Computed values

In experiments on HInO2 (Pmn21), the volume is 9.80 Å³/atom (diffraction). LDA predicts that orthorhombic HInO2 [#58] has a cell volume per atom of 9.6 Å^3/atom.
Measurements on BaZrO3 (Pm-3m) find a volume of 14.73 Å³/atom (diffraction). PET-OMAD-S (machine-learned potential) gives cubic perovskite BaZrO3 a cell volume per atom of 14.6 Å^3/atom.
In the lab, unstrained AlAs (F-43m) shows a volume of 22.67 Å³/atom (diffraction). GFN1-xTB (tight binding) gives WZ AlAs ((0001) biaxial strain, ε = -1.5%) a cell volume per atom of 21.2 Å^3/atom.
rev-vdW-DF2 predicts that orthorhombic WMo3Te8 [#25] has a cell volume per atom of 25.4 Å^3/atom.
PBEsol gives monoclinic Ti2PtNiSi2 [#11] a cell volume per atom of 13.7 Å^3/atom.
AM05 gives L12 PdAu3 [Pm-3m] a cell volume per atom of 16.2 Å^3/atom.
Experimentally, VO2 (P42/mnm) has a volume of 9.77 Å³/atom (diffraction). r2SCAN gives rutile VO2 [#136] a cell volume per atom of 9.7 Å^3/atom.
In the lab, InN (P63mc) shows a volume of 15.39 Å³/atom (diffraction). WC predicts that wurtzite InN [#186] has a cell volume per atom of 15.4 Å^3/atom.